ordered LiLaSb1.5As0.5 (No. 107); DFT (PBE); volume 26 A^3/atom
LaAlCrS4 (No. 82); r2SCAN+rVV10; volume 22 A^3/atom
CuCoF6 (No. 163); r2SCAN+U; volume 11 A^3/atom
Cs3W2I9 (No. 160); r2SCAN+rVV10; volume 40 A^3/atom
C2H4OBr2 (No. 2), nonmagnetic calculation; r2SCAN+D4; volume 14 A^3/atom
NaZr2AsTe2 (R-3m); r2SCAN+rVV10; volume 25 A^3/atom
CoP2 (cobalt diphosphide) (No. 14); r2SCAN meta-GGA; volume 13 A^3/atom
GdTa4Os5 (No. 10); r2SCAN meta-GGA; volume 17 A^3/atom
FeCoP (No. 62); DFT (PBE); volume 11 A^3/atom
Li3TeS3Br (No. 160); r2SCAN meta-GGA; volume 24 A^3/atom
Mn4FeGeSb2 (No. 20); r2SCAN meta-GGA; volume 17 A^3/atom
SrZn2Sn2 (No. 11); r2SCAN meta-GGA; volume 24 A^3/atom
CrTc (Pm-3m); r2SCAN meta-GGA; volume 13 A^3/atom
sulvanite Cu3NbS4 (P-43m); r2SCANh; volume 21 A^3/atom [expt.: volume = 20.80 Å³/atom (294 K, diffraction)]
beta-silver selenide; r2SCAN+D4; volume 20 A^3/atom [expt.: volume = 19.86 Å³/atom (290 K, diffraction)]
LaAu2Sn2 (P4/nmm); r2SCAN meta-GGA; volume 25 A^3/atom
Ca3VN3 (No. 63); DFT (PBE); volume 16 A^3/atom [expt.: volume = 16.02 Å³/atom (diffraction)]
Ba3Se2Cl2 (No. 166); r2SCAN meta-GGA; volume 35 A^3/atom
Cs2Co2O5 (No. 12); r2SCAN+U; volume 23 A^3/atom
LaPt (No. 63); r2SCAN meta-GGA; volume 25 A^3/atom
Hf2TiCo4Sn (No. 139); r2SCAN meta-GGA; volume 15 A^3/atom
RbNaZrF6 (No. 63); r2SCAN meta-GGA; volume 17 A^3/atom
Nb7B4C4 (No. 71); r2SCAN meta-GGA; volume 11 A^3/atom [expt.: volume = 10.91 Å³/atom (diffraction)]
NaLi3GeO4 (No. 11); DFT (PBE); volume 11 A^3/atom [expt.: NaLi3GeO4 (I41/a): volume = 10.90 Å³/atom (293 K, diffraction)]